{"formula": "ordered Mg₀.₅Zn₀.₅O", "sg": "P4̄m2, #115", "xc": "PET-OMAD-S (machine-learned potential)", "shear modulus (Hill average) [GPa]": 42.15, "Young's modulus (Hill average) [GPa]": 114.0, "elastic constant C11 [GPa]": 206.1, "elastic constant C12 [GPa]": 72.61, "elastic constant C13 [GPa]": 114.0, "elastic constant C33 [GPa]": 149.5}
{"formula": "Li2Pb2S3", "sg": "C2/m", "xc": "PET-OMAD-S (machine-learned potential)", "remark": "without LO-TO splitting", "highest zone-center phonon [cm-1]": 397}
{"formula": "ordered Mg₀.₅Hg₀.₂₅Zn₀.₂₅Te₀.₂₅S₀.₇₅", "sg": "Cm, #8", "xc": "PBEsol", "longitudinal speed of sound in a polycrystal [km/s]": 4.176, "transverse speed of sound in a polycrystal [km/s]": 2.008, "elastic Debye temperature [K]": 231.6}
{"formula": "Nb₃Mo₂Ru", "sg": "P4/mmm, #123", "xc": "PET-OMAD-S (machine-learned potential)", "remark": "without LO-TO splitting", "highest zone-center phonon [cm-1]": 258}
{"formula": "MoPd3", "sg": "Pmmn", "xc": "r2SCAN", "lowest optical phonon at the zone centre (negative if imaginary) [cm⁻¹]": 104.1}
{"formula": "ScSCl", "sg": "Pmmn, #59", "xc": "rVV10", "volume [Å³/atom]": 23.2}
{"formula": "NaBC", "sg": "P6₃/mmc, #194", "case": "biaxially strained by +1.5% in the (0001) plane", "xc": "r²SCAN+D3(BJ)-ATM", "lowest optical phonon at the zone centre (negative if imaginary) [cm⁻¹]": 163.9, "mean electronic relative permittivity": 7.900, "long-wavelength refractive index (mean over directions)": 2.811}
{"formula": "YSeI", "sg": "Pmmn, #59", "case": "biaxially strained by -1% in the (001) plane", "xc": "sX-LDA", "calculated band gap [eV]": 2.59}
{"formula": "HfZr2GeO8", "sg": "Cmm2", "xc": "PBEsol", "volume [Å³/atom]": 11.8}
{"formula": "ScBiS2", "sg": "C2/c", "case": "-1.6% uniaxial strain along [010]", "xc": "PBEsol", "longest distance from Bi to its first shell of neighbours [Å]": 2.756, "mean transverse strain [%]": 0.417}
{"formula": "MgCd5S4Se2", "sg": "Cm", "xc": "SevenNet-0 (machine-learned potential)", "volume [Å³/atom]": 26.9}
{"formula": "VAg", "sg": "Pmma", "xc": "PBEsol", "volume [Å³/atom]": 14.8}
{"formula": "ordered Hg₀.₂Zn₀.₈S", "sg": "I4̄m2, #119", "xc": "r²SCAN+D4", "formation energy [eV/atom]": -0.87}
{"formula": "IrCu₃Ag₂", "sg": "P3̄m1, #164", "xc": "r2SCAN", "density of states within about 0.2 eV of the Fermi level [states/eV per atom]": 0.518}
{"formula": "Ba₂ZrGeO₆", "sg": "Fm3̄m, #225", "case": "lattice parameters set to Ba₂ZrSnO₆ values", "xc": "HSE06+BSE", "refractive index at 589 nm with excitons": 2.191}
{"formula": "MgHfRuAu", "sg": "F-43m", "xc": "LDA", "formation energy [eV/atom]": -0.43}
{"formula": "SrSnF6", "sg": "R-3", "xc": "LDA", "remark": "doubtful", "hole mass (harmonic mean over directions) [m_e]": 2.300}
{"formula": "chalcostibite CuSbS2", "sg": "Pnma", "measured": "volume = 20.70 Å³/atom (diffraction)", "xc": "r2SCAN", "volume [Å³/atom]": 21.0}
{"formula": "Pb₂SiC", "sg": "P3m1, #156", "xc": "PBEsol", "volume [Å³/atom]": 20.8}
{"formula": "anatase TiO2", "sg": "I41/amd", "measured": "static permittivity = 31 (anatase, 298 K, at 1 MHz)", "xc": "r²SCAN+D3(BJ)-ATM", "remark": "doubtful: the differences between the cells may be largely numerical noise or rounding", "static dielectric constant": 45.3}
{"formula": "ZrMn₂O₆", "sg": "P3̄1m, #162", "case": "lattice parameters set to TiMn₂O₆ values", "xc": "HSE06", "calculated band gap [eV]": 3.77}
{"formula": "SrGeTa₂O₈", "sg": "C2/m, #12", "case": "lattice parameters set to SrGeV₂O₈ values", "xc": "r2SCAN", "lowest optical phonon at the zone centre (negative if imaginary) [cm⁻¹]": 27.65, "mean electronic relative permittivity": 3.418, "long-wavelength refractive index (mean over directions)": 1.849}
{"formula": "KHg₂InSe₄", "sg": "I222, #23", "xc": "PET-MAD-S 1.6+D3(BJ) (machine-learned potential)", "formation energy [eV/atom]": -0.69}
{"formula": "K₂CuF₂Br₂", "sg": "C2/m, #12", "xc": "HISS", "calculated band gap [eV]": 3.39}